First-principles data

- TlLu₆Sc₅O₁₈ (space group Cm): HSE06 mean atomic volume 13.2 Å³/atom
- Rb₃NaTe (space group Pm3̄m): PBE mean atomic volume 71.0 Å³/atom
- La2NiCrO6 (space group P-1): r2SCAN+U mean atomic volume 11.7 Å³/atom
- lead manganite (space group Fd3̄m): r2SCAN+rVV10 mean atomic volume 12.2 Å³/atom
- Ti4SnB4S (space group R3m): r2SCAN mean atomic volume 11.9 Å³/atom
- Ag2Cu7O8 (space group P2/m): r2SCAN mean atomic volume 12.9 Å³/atom
- MgInPTe (space group I2₁2₁2₁): HSEsol mean atomic volume 28.8 Å³/atom
- copper(II) titanate (space group Cc): r2SCANh mean atomic volume 10.2 Å³/atom
- LiMg₂OsH₅ (space group Cmc2₁): r2SCAN mean atomic volume 11.6 Å³/atom
- PIN (space group P2₁/c): r2SCAN mean atomic volume 14.0 Å³/atom
- GaTe₂Se₄Cl₃ (space group Cm): rev-vdW-DF2 mean atomic volume 36.7 Å³/atom
- VN2Br2 (space group Immm): HSE06+D3 mean atomic volume 21.5 Å³/atom
- Tm4Nb2O11 (space group C2/m): PBE mean atomic volume 12.3 Å³/atom
- VTcF₆ (space group R3̄): PBE+U mean atomic volume 15.0 Å³/atom
- SiBO₃F (space group P2₁): r2SCAN+rVV10 mean atomic volume 10.4 Å³/atom
- LiTl₃Mo₂O₈ (space group P6₃mc): r2SCAN mean atomic volume 17.6 Å³/atom; vs experiment: volume = 17.64 Å³/atom (298 K, diffraction)
- La₂Rh₉B₆ (space group P6/mmm): r2SCAN mean atomic volume 13.9 Å³/atom
- EuS₃ (space group P4̄2₁m): r2SCAN+D3 mean atomic volume 21.0 Å³/atom
- KCuZrTe₃ (space group Cmcm): PBE mean atomic volume 30.4 Å³/atom
- LaPtAs (space group P6₃/mmc): r2SCAN+rVV10 mean atomic volume 22.3 Å³/atom
- scandium orthoniobate (space group C2/m): r2SCAN mean atomic volume 15.1 Å³/atom
- K2LiCrF6 (space group P4/mmm): HSE06 mean atomic volume 13.3 Å³/atom
- chromium(VI) oxide (space group Cm): r2SCAN+rVV10 mean atomic volume 12.6 Å³/atom; vs experiment: CrO3 (Ama2): volume = 14.71 Å³/atom (diffraction)
- NaVO₂ (space group P3m1): r2SCAN mean atomic volume 10.4 Å³/atom
- lithium cyanide (space group Pnma): r2SCAN mean atomic volume 17.4 Å³/atom; vs experiment: volume = 17.69 Å³/atom (diffraction)
- Ca₂YCuS₄ (space group C2/m): r2SCAN mean atomic volume 21.6 Å³/atom
- K₂Ni₃S₂ (space group R3̄m): r2SCAN mean atomic volume 23.5 Å³/atom
- radium dichloride (space group P3̄m1): PBE mean atomic volume 45.9 Å³/atom
- Cs₂KCd₃ (space group P6₃/mmc): r2SCAN mean atomic volume 46.0 Å³/atom
- Ti₂GeO₆ (space group C2): HSE06 mean atomic volume 13.6 Å³/atom
- TlLu(PO₄)₂ (space group C2/m): HSE06 mean atomic volume 13.3 Å³/atom
- calcium tetrahydroborate (space group P4̄m2): r2SCAN mean atomic volume 9.0 Å³/atom